Calculated properties

monoclinic CuMnO2 by revPBE → bulk modulus B 87 GPa [experimental value: bulk modulus = 116 GPa (monoclinic distorted delafossite, powder, synchrotron XRD in diamond anvil cell)]
C15 TaCo2 in Fd-3m by PBEsol → magnetic moment 0.19 Bohr magnetons per atom
perovskite BaZrS3, cell and ions relaxed in r2SCAN+rVV10 by G₀W₀@r2SCAN → calculated E_gap 2.14 eV [experimental value: band gap = 1.94 eV (powder)]
BiCu3S3 in P212121 by vdW-DF2 (remark: it relaxed far from the starting structure) → lattice parameter a 7.274 angstrom, unit cell dimension b 8.509 angstrom, lattice parameter c 10.395 angstrom [experimental value: a = 6.716, b = 7.723, c = 10.395 Å (diffraction, on the paper's own axes)]